DFT results

Compound, Symmetry, Case, measured, Theory, Remark, Computed band gap [eV]
BiSb3Te3, R-3m, -, -, HSE06+D3(BJ), -, 0.00
trigonal Ba3Mg2Cu2As4, P-3m1, uniaxial strain ε = -1% along [11-20], -, HSE06 hybrid DFT, -, 0.82
LuZrSbO6, P312, -, -, HSE06 hybrid DFT, -, 4.80
monoclinic PdTeO3, P21/m, (001) in-plane biaxial strain of +2%, -, evGW0@PBEsol, -, 1.91
rhombohedral Mg2LaSbO6, R3, -, -, DD-PBE0, -, 5.49
monoclinic Mg2CoCu3O6, Pm, uud spin arrangement, -, DFT-LDA, -, 0.00
tetragonal Y2FeAu, P4/mmm, (001) in-plane biaxial strain of +0.75%, -, HSE06 hybrid DFT, -, 0.00
monoclinic TaNbI6Br2, C2, "+1.5% strain along [010], no Poisson relaxation", -, SG4, -, 0.43
monoclinic CoIn, C2/m, -, -, AM05, -, 0.00
tetragonal V2Ni2Au, P4/mbm, -, -, r2SCAN meta-GGA, -, 0.00
chalcopyrite MgSiAs2, I-42d, "ε_biax = -4.5% in the (100) plane, all other strains zero", unstrained MgSiAs2 (I-42d): band gap = 1.83 eV, SCAN, -, 1.19
BaMgCu2P2, P-3m1, +1.5% biaxial strain in the (10-10) plane, -, HSE06 hybrid DFT, -, 0.00
triclinic C22H12S4, P-1, at 4 GPa, -, r2SCAN+D3(BJ), doubtful: the cell isn't fully relaxed, 1.39
trigonal Ga2AlAs2Sb, P3m1, -, -, M06-SX, -, 0.43
tetragonal Y4RuNi3, P4/mmm, -, -, GGA-PBEsol, -, 0.00
monoclinic Pd7Al3, C2/m, (010) in-plane biaxial strain of -2.4%, -, optB88-vdW, -, 0.00